Calculated properties

Task: estimate the r²SCAN+rVV10 result for double perovskite Ba2ScSbO6.
Answer: calculated widest gap near the Fermi level 4.123 eV and calculated gap between filled and empty levels 4.123 eV
Experimentally, it has a band gap of 4.2 eV (powder, diffuse reflectance).

Q: What does B3PW91 give for ZnTe (P6422)?
A: The calculated widest gap near the Fermi level is 1.517 eV and the calculated gap between filled and empty levels is 1.517 eV.
Experiment gives ZnTe (F-43m) a band gap of 2.26 eV.

Task: estimate the HSE06 result for Zr2Pt2GaSb (Fdd2).
Answer: calculated widest gap near the Fermi level 1.422 eV and calculated gap between filled and empty levels 1.422 eV

Q: What does HSE06 give for La2FeCoO6 (R-3)?
A: The calculated widest gap near the Fermi level is 3.042 eV, the calculated gap between filled and empty levels is 3.042 eV and the largest spin moment on one atom is 4.094 μB.